First-principles data

matlockite-type BaFI (P4/nmm), -2.25% uniaxial strain along [110], other dimensions held | PBE | static k value 9.8; vs observed: unstrained BaFI (P4/nmm): static permittivity 8.8
matlockite-type BaFBr, +1.2% [110] uniaxial strain | PBEsol | static k value 9.3